{"formula": "γ-CuI", "sg": "No. 216", "case": "at a pressure of 1 GPa", "xc": "r2SCAN+D3(BJ)", "volume [Å³/atom]": 26.1, "expt.": "CuI (F-43m) at ambient pressure: volume 27.74 Å³/atom (diffraction)"}
{"formula": "BaCdB2O5", "sg": "C2", "xc": "SCAN+rVV10", "hole mass (harmonic mean over directions) [m_e]": 2.455}